Calculated properties

Crystal; Space group; Case; Method; Remark; Result; measured
La3YBi4; Cmmm; +2.25% shear strain between [100] and [001]; r²SCAN+SOC; -; "density of states within about 0.2 eV of the Fermi level 0.139 states/eV per atom; energy relative to the unstrained cell 3.004 meV/atom; shear stress 1.210 GPa"; -
WP; I4_1md; -; r2SCAN meta-GGA; -; "resistivity from phonons at 300 K (in the basal plane) 29.13 μΩ cm; resistivity from phonons at 300 K (along c) 24.08 μΩ cm; electron-phonon coupling constant λ 0.668; electrons' mean free path at 300 K 4.498 nm"; "WP (Pnma): electron–phonon coupling constant 0.453 (single crystal, by McMillan's formula, McMillan formula); WP (orthorhombic MnP-type (B31), Pnma): resistivity 40 μΩ cm (single crystal, 295 K, four-probe resistivity)"
Ca2CO4; Pnma; -; HSE06 hybrid DFT; -; calculated smallest direct gap 5.643 eV; -
Al2In2NAsSb2; Fmm2; -; DFT (PBEsol); without LO-TO splitting; highest zone-center phonon frequency 616 cm-1; -
Mn2As; P4/nmm; +2% uniaxial strain along [100]; PET-OMat-S (machine-learned potential); without LO-TO splitting; highest zone-center phonon frequency 305 cm-1; -
Rh3CuTi4; P4/mmm; -; DFT (PBEsol); doubtful: the cell is unstable against strain in DFT; "elastic constant C11 186.5 GPa; elastic constant C12 213.4 GPa; elastic constant C13 169.9 GPa; elastic constant C33 229.0 GPa; elastic constant C44 66.44 GPa"; -
Nb2VMn3; P4/mmm; -; r²SCAN+rVV10; -; calculated band gap 0.0 eV; -
PtNiAl2; P4/mmm; -; r2SCAN meta-GGA; -; phonon-limited resistivity at 300 K 12 μΩ cm; -
HfGe2; Cmcm; +0.75% biaxial strain in the (001) plane; HSE06 hybrid DFT; -; calculated band gap 0.0 eV; unstrained HfGe2 (Cmcm): band gap 0 eV (a metal, no gap)
Ag2PbCl4; C2/m; -; PET-MAD-S 1.6 (machine-learned potential); -; formation energy -0.9 eV/atom; -
Mg2ZnO3; I4/mmm; -1.2% uniaxial strain along [110]; GW (G0W0 from r²SCAN); -; calculated band gap 4.8 eV; -
BeZn4Se2Te3; Cm; -; DD-r²SCANH; -; calculated band gap 2.5 eV; -
In4NP2As; P-4m2; -; r2SCAN meta-GGA; -; volume 23 Å³/atom; -
Cr2Ta2C3; C2/m; +1% biaxial strain in the (010) plane; DFT (PBEsol); -; lowest optical phonon at the zone centre (negative if imaginary) 128.9 cm⁻¹; -
Mg2Zn3S4Se; I-4m2; -; r2SCAN meta-GGA; -; mean electron effective mass 0.22 m_e; -
AgAlF6; R-3; -; SevenNet-0 (machine-learned potential); -; volume 13 Å³/atom; -
Ti3IrGa5; P-62m; -; PET-OMat-S (machine-learned potential); -; "shear modulus (Hill average) 51.25 GPa; Young's modulus (Hill average) 134.6 GPa; elastic constant C11 174.5 GPa; elastic constant C12 79.88 GPa; elastic constant C13 103.3 GPa; elastic constant C33 157.2 GPa"; -
Ca2CuIn; P4/mmm; on the lattice of Ca2AgIn; HSE06 hybrid DFT; -; density of states within about 0.2 eV of the Fermi level 0.586 states/eV per atom; -
ZnTiF6; P-1; -; DFT (PBEsol); -; calculated band gap 4.4 eV; -
CoPtGe; F-43m; -; DFT (PBEsol); -; calculated band gap 0.0 eV; -
AuLi; Pmma; -; DFT-LDA; -; density of states within about 0.4 eV of the Fermi level 0.241 states/eV per atom; -
YRhPdIn; F-43m; -; DFT (PBEsol); -; "density of states within about 0.2 eV of the Fermi level 0.675 states/eV per atom; mean Fermi velocity 4.796 10⁵ m/s; Drude plasma energy (mean over directions) 5.356 eV; resistivity times mean free path, ρλ (mean over directions) 9.896 10⁻¹⁶ Ω m²"; -
K2PdSe2; Cmc2_1; -; SevenNet-0 (machine-learned potential); -; formation energy -0.9 eV/atom; -
HfOHI; R-3m; -; rVV10; -; "elastic constant C13 15.48 GPa; elastic constant C33 64.79 GPa; elastic constant C44 9.70 GPa; Poisson's ratio (Hill average) 0.302"; -